Calculated properties

stannous sulfide, atomically thin sheet, uniaxial ε = +1.6% along the shortest lattice translation by HSE (remark: doubtful: the k-points may have missed a band edge, or a crossing of bands) => ionization energy 4.79 eV
GaBP$_2$ (space group P-4m2, tetragonal) by r²SCAN => average electron effective mass 0.25 m_e
Sr5VCr4O14 (space group P-3m1) by r²SCAN => net magnetization 0.04 μ_B/atom
AlInGa2O6 (space group P-3m1), +1% biaxial strain in the (0001) plane by GGA-PBEsol => E(ε) − E(0) 2.270 meV per atom, average in-plane stress (tensile positive) 3.600 GPa
ZrTaGe2 (space group #47) by GGA-PBE => crystal density 9.552 g/cm^3, mean nearest-neighbour distance 2.714 Å, a-axis length 3.802 Å, b lattice parameter 3.875 Å, c 4.926 Å, ⟨d$_{NN}$⟩ (Ge site, 12-fold coordination) 2.986 Å
HfSiC$_2$ (space group P3m1, trigonal) by r²SCAN => average electron effective mass 0.76 m_e
Cs2YAgF6 (space group Fm-3m), +4.5% biaxial strain in the (110) plane, other dimensions held by AM05 => average electron effective mass 0.64 m_e
HfZrSi$_2$O$_8$ (space group I-4m2, tetragonal), under biaxial strain of -3% in the (110) plane by GGA-PBEsol => cell volume per atom 10.5 Å³ per atom
HgCrV$_3$O$_{10}$ (space group C2/m, monoclinic) by PBE+U => formation energy -2.02 eV per atom
Bi$_2$Fe$_4$O$_9$ (space group P2$_1$/c, monoclinic) by PBE+U => maximum local spin moment 4.290 μB; vs measured: Bi2Fe4O9 (Pbam): ordered moment = 3.73 μB (single crystal, for Fe, 15 K, single-crystal neutron diffraction)
ZrSiO4 (space group I41/amd), -1.5% biaxial strain in the (001) plane by HSE06@PBE => theoretical direct gap E$_g$,dir 7.399 eV
MgZn$_3$S$_4$ (space group Pm-3m, cubic) by GGA-PBE => cell volume per atom 17.1 Å³ per atom